crystal; symmetry; case; functional; result; expt.
Mo3Cr23Fe2Zn2; Amm2; -; PBEsol; volume 12 Å^3/atom; -
CsVO3; Pbcm; -; r2SCAN; volume 19 Å^3/atom; volume 19.11 Å³/atom (diffraction)
(011)-oriented Cu2NiSc surface; No. 59; nonmagnetic calculation; r2SCAN; work function 4.2 eV; -
Hf7N8; No. 225; -; r2SCAN; volume 12 Å^3/atom; -
(111)-oriented WMgCa5O6F6 surface; No. 1; -; r2SCAN; γ_surf 0.6 J/m^2; -
(010)-oriented RuPdSbTe3 surface; No. 4; -; r²SCAN+rVV10; γ_surf 0.8 J/m^2; -
MoW3Sn4Ti6O32; No. 1; -; r2SCAN; magnetization M 0.0 μB per atom; -
CaCu3Al2; Pnma; -; r2SCAN; calculated E_gap 0.0 eV; -